First-principles data

With r2SCAN, we obtain for orthorhombic Sc₄Sb₃Se [Cmmm] (under biaxial strain of +0.5% in the (001) plane) a cell parameter a of 8.247 angstrom, a b-axis length of 11.64 angstrom, a unit-cell edge length c of 4.077 angstrom, a theoretical density of 5.297 g/cm3, an average nearest-neighbor distance ⟨d_NN⟩ of 2.884 angstrom and a shortest Se nearest-neighbour distance of 2.866 angstrom.
In the lab, MgSiN2 (wurtzite-type superstructure, orthorhombic, Pna21) shows a band gap of 5.6 eV (powder, X-ray absorption and emission spectroscopy). With TPSS, we obtain for monoclinic MgSiN₂ (magnesium silicon nitride) [Cm] a computed E_gap of 2.5 eV.
When unstrained Ba3SnO (Pm-3m) is measured, the volume is 32.34 Å³/atom (diffraction). With r2SCAN, we obtain for antiperovskite Ba3SnO [Pm-3m] (-3% uniaxial strain along [001]) an atomic volume of 32 Å³/atom.
With r²SCAN-L, we obtain for body-centered cubic metallic silver (pressure: 7.5 GPa) a density of electronic states g(E) within roughly 0.2 eV on either side of the Fermi level of 0.274 states/eV per atom and an average Fermi velocity of 14.01 10⁵ m/s.
With PET-OMat-S (machine-learned potential), we obtain for tetragonal AgRb₂F₅ [P4/mmm] (uniaxial [100] strain of -1%) an atomic volume of 21 Å³/atom.
Calculations on orthorhombic Pt₅Co₆Ir [Cmmm] with N12 yield a density of electronic states g(E) within roughly 0.4 eV on either side of the Fermi level of 1.335 states/eV per atom, a spin polarization near E_F of -41.99 % and a largest local magnetic moment (spin contribution) of 1.750 μB.
Calculations on thiourea (thiocarbamide) [Pnma] (pressure: 3 GPa) with HSE06+D3 yield a frequency of the lowest Γ-point optical mode (negative values denote imaginary frequencies) of 26.40 cm-1.
With r2SCAN, we obtain for trigonal IrBaSiO₆ [P312] an atomic volume of 14 Å³/atom.
As measured, K2SnCl6 (Fm-3m) has a volume of 27.45 Å³/atom (diffraction). With WC, we obtain for antifluorite potassium chlorostannate an atomic volume of 27 Å³/atom.
With vdW-DF-cx, we obtain for monoclinic ordered Hf₀.₆Ti₀.₄SSe [Cm] (under biaxial strain of -2% in the (010) plane) a density of electronic states g(E) within roughly 0.4 eV on either side of the Fermi level of 0.224 states/eV per atom.
With mBEEF, we obtain for rhombohedral B₃Al₅Sb₇As [R3m] (remark: doubtful: it includes the strain energy of another functional's geometry) a ΔE_f of 0.1 eV per atom.
With r2SCAN, we obtain for Ba2AuCuAs2 [P-6m2] a density of electronic states g(E) within roughly 0.2 eV on either side of the Fermi level of 0.077 states/eV per atom.
Calculations on cubic SnCoTiLi [F-43m] (in the LiTiRhSn lattice) with PBEsol yield a bulk elastic modulus of 86 GPa.
With HSE06+D3, we obtain for hexagonal LaFBr₂ [P6₃/mmc] an atomic volume of 27 Å³/atom.
With PBEsol, we obtain for MnFe2PtNi2 [P4mm] (-1% biaxial strain in the (001) plane) (remark: doubtful) a cell parameter a of 2.591 angstrom, a unit-cell edge length c of 10.56 angstrom, a theoretical density of 11.22 g/cm3, an average nearest-neighbor distance ⟨d_NN⟩ of 2.499 angstrom, a shortest Pt nearest-neighbour distance of 2.591 angstrom and a longest Pt bond length in the first coordination shell of 2.665 angstrom.
With PBEsol, we obtain for tetragonal MnVLaP₂ [I-4m2] a theoretical density of 6.118 g/cm3, an average nearest-neighbor distance ⟨d_NN⟩ of 2.477 angstrom, a cell parameter a of 3.741 angstrom, a unit-cell edge length c of 11.89 angstrom and a mean La-site bond distance (CN = 8) of 3.089 angstrom.
Calculations on Y4Hf3 [I4/mmm] with PBEsol yield a ΔE_f of 0.1 eV per atom.
With r²SCAN+rVV10, we obtain for rhombohedral NiCrF₆ [R-3] (under biaxial strain of -3% in the (0001) plane) a largest local magnetic moment (spin contribution) of 1.822 μB, a strain energy E_s of 4.941 meV/atom and an average in-plane stress (tensile positive) of -2.611 GPa.
Calculations on orthorhombic O (oxygen) [Cmme] with HSE06+D3 yield an atomic volume of 13 Å³/atom.
With r2SCAN, we obtain for hexagonal RuZr₆Si₂ [P-62m] a C33 of 138.2 GPa, a C44 of 67.83 GPa, a ν (Hill average) of 0.341, an isotropic aggregate V_P of 5.332 km/s, a v_t (polycrystal) of 2.620 km/s and a Debye temperature (elastic) of 324.3 K.
When ZnTe (P63mc) is measured, the volume is 27.59 Å³/atom (diffraction). With r2SCAN, we obtain for wurtzite zinc telluride an atomic volume of 29 Å³/atom.
Calculations on Li2GeBr4 [I4/mmm] with MS0 yield an electron band mass of 0.19 m_0.
Calculations on SnGeO3 [R-3] with r²SCAN+rVV10 yield an atomic volume of 15 Å³/atom.
With r²SCAN+D3(BJ), we obtain for hexagonal GaAlZr₆P [P-6] a density of electronic states g(E) within roughly 0.2 eV on either side of the Fermi level of 0.827 states/eV per atom.